formula	symmetry	system	expt.	theory	average volume per atom [Å^3/atom]
ScHBr2	P63/mmc	-	-	r2SCAN+D3(BJ)	19.3
Mo2RhCo	I4/mmm	-	-	PET-OMat-S (machine-learned potential)	13.9
V2CoIrNi2Si6	Pm	1/1 SL	-	MACE-MPA-0 (machine-learned potential)	14.1
NbSeS	P-3m1	2/2 SL	-	r2SCAN+D3(BJ)	20.5
PtGeO	Pca21	-	-	GGA-PBEsol	13.7
Ba2LiCuAs2	Amm2	2/2 SL	-	PET-MAD-S 1.6 (machine-learned potential)	30.2
TaAs	Pnma	-	-	MS-PBEl	17.4
cubic LaAlO3	-	-	volume = 11.11 Å³/atom (diffraction)	DFT-LDA	10.5